Crystal & Symmetry & Case & Method & Result & lab value \\
\hline
MnFePtPd5 & Pmmm & - & MACE-MPA-0 (machine-learned potential) & shear modulus (Hill average) 71.80 GPa; Young's modulus (Hill average) 188.6 GPa; Poisson's ratio (Hill average) 0.314; longitudinal speed of sound in a polycrystal 4.785 km/s; transverse speed of sound in a polycrystal 2.494 km/s; elastic Debye temperature 336.4 K & - \\
ZnHg$_3$S$_2$Se$_2$ & Cm, No. 8 & - & Stillinger-Weber (force field) & shear modulus (Hill average) 23.62 GPa; Young's modulus (Hill average) 63.05 GPa; Poisson's ratio (Hill average) 0.335; longitudinal speed of sound in a polycrystal 3.605 km/s; transverse speed of sound in a polycrystal 1.797 km/s; elastic Debye temperature 204.7 K & - \\
Nb$_2$LiRbO$_6$ & R3, No. 146 & - & MACE-MPA-0+D3(BJ) (machine-learned potential) & shear modulus (Hill average) 20.86 GPa; Young's modulus (Hill average) 52.79 GPa; elastic constant C11 149.6 GPa; elastic constant C12 66.84 GPa; elastic constant C13 16.31 GPa; elastic constant C33 17.75 GPa & - \\
In$_5$P$_3$Sb$_2$ & I-4m2, No. 119 & - & SevenNet-0 (machine-learned potential) & shear modulus (Hill average) 14.43 GPa; Young's modulus (Hill average) 38.92 GPa; elastic constant C11 63.20 GPa; elastic constant C12 28.77 GPa; elastic constant C13 34.37 GPa; elastic constant C33 63.66 GPa & - \\
Co$_3$CrNb$_2$ & P6$_3$/mmc, No. 194 & - & PET-OMat-S (machine-learned potential) & shear modulus (Hill average) 96.77 GPa; Young's modulus (Hill average) 250.1 GPa; elastic constant C11 344.8 GPa; elastic constant C12 133.1 GPa; elastic constant C13 123.8 GPa; elastic constant C33 357.2 GPa & - \\
GaN & P63/mmc & - & PET-OMAD-S (machine-learned potential) & shear modulus (Hill average) 60.50 GPa; Young's modulus (Hill average) 165.9 GPa; energy relative to the wurtzite structure 569.8 meV/atom; Poisson's ratio (Hill average) 0.371 & GaN (P63mc): Young's modulus = 294 GPa, Poisson's ratio = 0.255 (isotropic average of measured elastic constants); GaN (hexagonal, P63mc): shear modulus = 121 GPa (Voigt average of measured single-crystal stiffnesses) \\
Zn$_3$CdO$_4$ & P3m1, No. 156 & - & PET-OMAD-S (machine-learned potential) & shear modulus (Hill average) 31.06 GPa; Young's modulus (Hill average) 86.27 GPa; elastic constant C11 167.2 GPa; elastic constant C12 105.7 GPa; elastic constant C13 102.0 GPa; elastic constant C33 214.6 GPa & - \\
Al$_3$GaZn$_6$O$_{12}$ & Cm, No. 8 & - & SevenNet-l3i5 (machine-learned potential) & shear modulus (Hill average) 49.16 GPa; Young's modulus (Hill average) 134.1 GPa; Poisson's ratio (Hill average) 0.364; longitudinal speed of sound in a polycrystal 6.775 km/s; transverse speed of sound in a polycrystal 3.133 km/s; elastic Debye temperature 471.4 K & - \\
TaBa$_2$ScO$_6$ & P4/mmm, No. 123 & - & SevenNet-0 (machine-learned potential) & shear modulus (Hill average) 85.81 GPa; Young's modulus (Hill average) 214.1 GPa; Poisson's ratio (Hill average) 0.248; longitudinal speed of sound in a polycrystal 6.104 km/s; transverse speed of sound in a polycrystal 3.535 km/s; elastic Debye temperature 479.9 K & - \\
K2NiF4-type HfSr$_2$O$_4$ & - & at 4 GPa & PBE & shear modulus (Hill average) 76.75 GPa; Young's modulus (Hill average) 195.0 GPa; elastic constant C11 292.1 GPa; elastic constant C12 54.72 GPa; elastic constant C13 79.85 GPa & - \\
CaY$_2$S$_4$ & Fd-3m, No. 227 & - & PET-OMAD-S+D3(BJ) (machine-learned potential) & shear modulus (Hill average) 11.29 GPa; Young's modulus (Hill average) 31.87 GPa; elastic constant C11 90.91 GPa; elastic constant C12 30.85 GPa; elastic constant C13 58.87 GPa; elastic constant C33 61.70 GPa & - \\
PtSiCSn & P3m1, No. 156 & - & MACE-MPA-0 (machine-learned potential) & shear modulus (Hill average) 21.84 GPa; Young's modulus (Hill average) 61.27 GPa; elastic constant C11 113.4 GPa; elastic constant C12 72.54 GPa; elastic constant C13 97.18 GPa; elastic constant C33 286.6 GPa & - \\
HgCd$_2$SeTe$_2$ & I-4m2, No. 119 & - & PBEsol+D3 & shear modulus (Hill average) 12.68 GPa; Young's modulus (Hill average) 35.13 GPa; elastic constant C11 71.67 GPa; elastic constant C12 36.02 GPa; elastic constant C13 46.54 GPa; elastic constant C33 58.74 GPa & - \\
Ga$_3$P$_2$As & P3m1, No. 156 & - & PET-OMat-S (machine-learned potential) & shear modulus (Hill average) 45.34 GPa; Young's modulus (Hill average) 111.7 GPa; elastic constant C11 136.9 GPa; elastic constant C12 40.31 GPa; elastic constant C13 30.89 GPa; elastic constant C33 148.0 GPa & - \\
Sn$_3$Ge$_4$Si$_5$ & P3m1, No. 156 & - & PET-OMAD-S (machine-learned potential) & shear modulus (Hill average) 31.64 GPa; Young's modulus (Hill average) 81.38 GPa; elastic constant C11 108.0 GPa; elastic constant C12 43.54 GPa; elastic constant C13 33.98 GPa; elastic constant C33 132.0 GPa & - \\
SnHfSrBaO$_6$ & P4$_2$/mmc, No. 131 & - & MACE-MPA-0 (machine-learned potential) & shear modulus (Hill average) 89.87 GPa; Young's modulus (Hill average) 223.5 GPa; elastic constant C11 266.0 GPa; elastic constant C12 95.37 GPa; elastic constant C13 76.74 GPa; elastic constant C33 276.8 GPa & - \\